Computed values

monoclinic Sc3AsTe2 [C2/c] was studied in HSE06, where its computed band gap equals 0.00 eV. tetragonal Cd2SbCl [I-42d] was studied in HSE06, where its computed band gap equals 1.05 eV. trigonal Ca2RuGa6 [P-3m1] was studied in r2SCAN, where its computed band gap equals 0.00 eV. Within HSE06, monoclinic Ce2NiF10·8H2O [P21/c] is found to have a computed band gap of 2.15 eV. rhombohedral Y8As3PS3 [R-3m] was studied in r2SCAN, where its computed band gap equals 0.00 eV. Within HSE06, rhombohedral CoCrTe6 [R-3] is found to have a computed band gap of 0.00 eV. monoclinic Bi2CuNbO6 [P21/c] was studied in HSE06, where its computed band gap equals 2.49 eV. Within HSE06, C15H12ClN5O [P21] is found to have a computed band gap of 3.81 eV. orthorhombic CsAgS [Cmcm] was studied in HSE06, where its computed band gap equals 2.95 eV. Within r2SCAN, tetragonal Mo2Ru3Ga [P4/mmm] is found to have a computed band gap of 0.00 eV. hexagonal Sc3Cu2Ag3 [P-62m] was studied in r2SCAN, where its computed band gap equals 0.00 eV. Within HSE06, Sr2CoTaO6 [Fm-3m] is found to have a computed band gap of 3.97 eV. Within r2SCAN, orthorhombic RbSr2SbO5 [Immm] is found to have a computed band gap of 3.24 eV. monoclinic Ba6RhAs2Cl3 [C2/m] was studied in HSE06, where its computed band gap equals 2.02 eV. Within HSE06, CaPtSi [P21/c] is found to have a computed band gap of 0.00 eV. tetragonal Ni3Rh4Ge [I4/mmm] was studied in HSE06, where its computed band gap equals 0.00 eV. Within r2SCAN, HfZr3Pd2 [P4mm] is found to have a computed band gap of 0.00 eV. Within r2SCAN, MAB phase Mn2AlB2 [Cmmm] is found to have a computed band gap of 0.00 eV. In experiments on Mn2AlB2 (Cmmm), the band gap is 0 eV (metallic, no gap). Within HSE06, rhombohedral Li6AmO6 [R-3m] is found to have a computed band gap of 2.47 eV. Within r2SCAN, cubic Ni2VAl [Fm-3m] is found to have a computed band gap of 0.00 eV. Measurements on Ni2VAl (Fm-3m) find a band gap of 0 eV (Heusler, a metal, no gap). monoclinic Rb2Cd2O3 [P21/c] was studied in HSE06, where its computed band gap equals 1.95 eV. Within HSE06, tetragonal LiCd2AlTe4 [I-4] is found to have a computed band gap of 2.37 eV. La5Cu4P4O4Cl2 [I4/mmm] was studied in r2SCAN, where its computed band gap equals 0.00 eV. Na2CuZnF8 [Cmmm] was studied in HSE06, where its computed band gap equals 0.53 eV. monoclinic SrBiO3 [C2/m] was studied in GW (G₀W₀@r2SCAN), where its computed band gap equals 1.33 eV. monoclinic ErP3O9 [Cc] was studied in HSE06 (remark: 4f levels left out), where its computed band gap equals 7.66 eV. triclinic Li4FeO4 [P-1] was studied in HSE06, where its computed band gap equals 1.81 eV. C12H12Cl4N2O2U [P-1] was studied in HSE06, where its computed band gap equals 3.12 eV. Within HSE06, orthorhombic Tl5CrBr8 [Cmmm] is found to have a computed band gap of 2.14 eV. Within r2SCAN, tetragonal WFe3Si2 [P4/mmm] is found to have a computed band gap of 0.00 eV. Within HSE06, monoclinic Ni3BAs [C2/m] is found to have a computed band gap of 0.00 eV. Within r2SCAN+rVV10, LaMgTe2 [Amm2] is found to have a computed band gap of 0.00 eV.